Computed values

Crystal & Space group & Case & Functional & Remark & Result & measured \\
\hline
tetragonal Fe$_2$ZrSn$_2$ & #139 & - & DFT-LDA & - & magnetic moment per atom 1.05 μB/atom & - \\
rhombohedral Bi2Se3 & R-3m & +3% uniaxial strain along [1-100] & r2SCAN+D3(BJ) & - & cell volume per atom 29.3 A^3/atom & unstrained Bi2Se3 (R-3m): volume 28.38 Å³/atom (diffraction) \\
AlHf2NbO8 & I-4m2 & -2.4% biaxial strain in the (001) plane & DD-RSH-CAM & - & calculated minimum vertical band gap 5.141 eV; median photon energy hν for optical transitions 11.41 eV & - \\
hexagonal Ba$_3$Mg$_3$In$_2$Ga & #189 & - & DFT (PBEsol) & - & formation energy from the elements -0.29 eV/atom & - \\
ScPt2Ga & Cmcm & - & HSE06 hybrid DFT & doubtful: it includes the strain energy of another functional's geometry & formation energy from the elements -1.20 eV/atom & - \\
orthorhombic Ga$_2$Al$_3$PAs$_4$ & #44 & - & r2SCAN meta-GGA & - & cell volume per atom 22.3 A^3/atom & - \\
monoclinic ScIn$_2$SiS$_2$ & #15 & under an applied pressure of 2 GPa & DFT-LDA & - & calculated band gap 0.00 eV & - \\
rhombohedral Pt$_3$Se$_4$ & #166 & under an applied pressure of 1 GPa & MGGAC & - & density of states N(E) averaged over approximately E$_F$ ± 0.2 eV 0.302 states/eV per atom & - \\